compound & space group & case & method & remark & result & lab value \\
\hline
Ag$_3$Mg$_2$Ca & P4/mmm & - & r²SCAN+SOC & - & volume 20.3 Å³/atom & - \\
gamma-Ni$_2$SiO$_4$ & - & - & r²SCAN0 & - & largest spin moment on one atom 1.755 μB & Ni2SiO4 (Pnma): ordered moment 2.03 μB (for Ni, 2 K, neutron powder diffraction) \\
ZnYScSSe3 & P1 & on the lattice of ZnScInSSe3 & GGA-PBEsol & - & static dielectric constant 9.9 & - \\
Bi$_4$Te$_3$O$_4$ & Amm2 & - & SCAN+rVV10 & - & density of states within about 0.4 eV of the Fermi level 0.177 states/eV per atom & - \\
21R-SiC & - & - & GGA-PBEsol & - & lowest optical phonon at the zone centre (negative if imaginary) 122.8 cm⁻¹; mean electronic relative permittivity 7.170; long-wavelength refractive index (mean over directions) 2.678; birefringence (extraordinary less ordinary index) 0.043 & SiC (21-layer polytype, R3m): size of the birefringence 0.0382 (doped, at 584 nm, interference fringes in a prism); SiC (wurtzite, P63mc): refractive index 2.654; SiC (zincblende, F-43m): electronic permittivity 6.48 \\
Hg$_2$BeS$_3$ & Imm2 & - & HSE & - & calculated band gap 1.49 eV & - \\
AuPtNb$_2$ & I4/mmm & - & GGA-PBEsol & - & density of states within about 0.2 eV of the Fermi level 0.700 states/eV per atom; mean Fermi velocity 5.410 10⁵ m/s; shear modulus (Hill average) 93.99 GPa; Young's modulus (Hill average) 247.8 GPa; elastic constant C11 280.1 GPa; elastic constant C12 195.2 GPa & - \\
Zn$_4$SnSe$_5$ & Imm2 & under biaxial strain of +1% in the (001) plane & r²SCAN & - & volume 25.3 Å³/atom & - \\
Cu4AlSn & F-43m & - & r²SCAN & doubtful & density of states within about 0.2 eV of the Fermi level 0.266 states/eV per atom & - \\
Hf$_4$GeC$_2$S & P$\bar{6}$m2 & - & LDA & - & formation energy -1.22 eV/atom & - \\
Sn$_4$CoMnCr$_6$ & I4mm & - & LDA & - & volume 13.5 Å³/atom & - \\
Cu2GaAlTe2Se2 & C2 & - & GGA-PBEsol & - & lowest optical phonon at the zone centre (negative if imaginary) 56.93 cm⁻¹ & - \\
CsRbLi4BiSb & Pmm2 & at 4 GPa & MS2 & - & volume 26.4 Å³/atom & - \\
Ni$_2$LiGe & Immm & - & r²SCAN & - & calculated band gap 0.00 eV & - \\
Au2CrInO4 & C2/m & - & r²SCAN & not the ground state & calculated band gap 0.58 eV & - \\
CuSrBaO$_2$Se & I4/mmm & - & GGA-PBEsol & without LO-TO splitting & highest zone-center phonon frequency 489 cm-1 & - \\